First-principles data

Crystal  Space group  System  measured  Theory  Formation energy [eV/atom]
HfO5Sc2  Pnma, No. 62  -  -  DFT-HSE06  -3.56
Ge7Sb2Te10  R3m, No. 160  spin-restricted  -  r2SCAN+rVV10  -0.05
Zr4GaP  P4/mcc  -  -  r2SCAN+rVV10  -0.88
C2RhTi3  P6_3/mmc, No. 194  -  -  DFT-r2SCAN  -0.90
Rb2AsS3  C2/m  -  -  DFT-r2SCAN  -0.93
α-LiFeO2-type InLiO2  -  -  -  r2SCAN+rVV10  -2.00
L21 Au2CeIn  -  -  -  DFT-PBEsol  -0.61
Cs2Mo3O10  C2/c, No. 15  -  formation enthalpy = -3077 kJ/mol (monoclinic, powder, 298.15 K, solution calorimetry)  DFT-r2SCAN  -2.22
Ti3NbAs2  I4mm  -  -  DFT-r2SCAN  -0.83
InS3Si  P-31m, No. 162  -  -  HSE06+D3  -0.71
AgGaHg2Se4  I-42m, No. 121  -  -  HSE06+D3  -0.40
Mg2SSe  P-4m2, No. 115  -  -  HSEsol  -1.48